CaMnSe3 [I4/m, #87] by DFT (PBEsol) (remark: not the ground state; doubtful: the cell's symmetry or starting geometry may have kept it from a lower structure) → mean density of states in a window of roughly ±0.2 eV centred on EF 0.339 states/eV per atom, largest local magnetic moment (spin contribution) 3.311 Bohr magnetons
Ba2Au3Sb3O8 [R32, #155], at 7.5 GPa by DFT (PBE) → a-axis length 8.881 angstrom, c-axis lattice parameter 10.94 angstrom, crystal density 9.056 g/cm^3, nearest-neighbor distance averaged over all atoms 2.260 angstrom, largest Sb–ligand distance in the first coordination shell 2.251 angstrom, (V − V0)/V0 -6.489 %
MnNi3 [P-6m2, #187] by MEAM (force field) → atomic volume 11 A^3/atom [experimental value: MnNi3 (Pm-3m): volume = 11.60 Å³/atom (diffraction)]
CuNi [R-3m], on the lattice of PdNi by DFT (PBEsol) → ⟨vF⟩ 2.966 10⁵ m/s, largest local magnetic moment (spin contribution) 0.193 Bohr magnetons
pyrophanite (manganese titanate) [R-3, #148] by PBEsol+U → magnetic moment 0.0 μB/atom
LaAlO3 [Imma] by DFT (PBEsol) → ΔE (vs. Pm-3m phase) -5.43 meV atom⁻¹
Al2O3 (alumina) [R3m, #160], +2.4% uniaxial strain along [0001], other dimensions held by GLLB-SC → hole effective mass (harmonic mean over directions) 0.914 m_0
cubic perovskite cesium cadmium fluoride [Pm-3m, #221], +3.6% uniaxial strain along [001] by DFT (r2SCAN) → computed VBM–CBM gap 3.9 eV
W3MoS7Te, atomically thin sheet, +1.2% biaxial strain in its plane by Stillinger-Weber (force field) → E_strain 3.545 meV atom⁻¹, mean normal membrane stress (tension positive) 1.578 N/m
NaScSe2O6 [Pnma, #62] by DFT (r2SCAN) → largest Se–ligand distance in the first coordination shell 1.712 angstrom
Ba2CrMnO6 [P-3m1, #164] by DFT (PBE) → atomic volume 14 A^3/atom
SrZn2Ge2 [I4/mmm, #139], +2% uniaxial strain along [100], other dimensions held by DFT (PBEsol) → mean density of states in a window of roughly ±0.2 eV centred on EF 0.229 states/eV per atom, E_strain 2.566 meV atom⁻¹, stress along the uniaxial loading direction (positive for tension) 2.021 GPa
BaSrTiPbO6 [Pmm2, #25], +0.8% biaxial strain in the (001) plane by PET-OMat-S (machine-learned potential) → atomic volume 15 A^3/atom
ordered NiSi0.75Ge0.25 [Pm, #6], -0.75% biaxial strain in the (010) plane by DFT (PBE) → atomic volume 13 A^3/atom
ordered In0.5Al0.5Sb [Cm, #8], -2% uniaxial strain along [001] by DFT (PBEsol) → largest Sb–ligand distance in the first coordination shell 2.820 angstrom, mean ε_trans 0.636 %
MgCdGeSiO6 [R3], -1.5% biaxial strain in the (0001) plane by mBJ (remark: doubtful) → hole effective mass (harmonic mean over directions) 2.093 m_0
ScInGa2Al2N6 [Cm, #8], +1% biaxial strain in the (100) plane, other dimensions held by DFT (PBEsol) → computed Eg (direct) 2.012 eV
WMoSe3Te [P3m1, #156], -1.5% uniaxial strain along [11-20] by rev-vdW-DF2 → a-axis length 3.355 angstrom, c-axis lattice parameter 13.33 angstrom, crystal density 8.307 g/cm^3, nearest-neighbor distance averaged over all atoms 2.571 angstrom, minimum distance from Te to its nearest neighbors 2.714 angstrom, largest Te–ligand distance in the first coordination shell 2.725 angstrom
As (arsenic), atomically thin sheet, +3% uniaxial strain in its plane, at right angles to a shortest lattice vector by DFT-LDA → electron affinity (EA) 4.1 eV
Al4Se3S [P3m1] by r²SCAN+D4 → computed VBM–CBM gap 1.6 eV
Li2CuCl3 [P-3m1, #164], at 9 GPa by WC → computed Eg (direct) 3.510 eV
R8 germanium, at 2.5 GPa by Tersoff (force field) (remark: doubtful: it relaxed to a cell whose proportions differ from the given one's by over 8%) → atomic volume 20 A^3/atom [experimental value: Ge (Fd-3m) at ambient pressure: volume = 22.63 Å³/atom (298 K, diffraction)]
Al2InGaO6 [R3, #146] by DFT (PBEsol) → static dielectric constant 13
TiMo3S8 [P-6m2, #187] by r²SCAN+D3(BJ) → heat of formation -1.1 eV/atom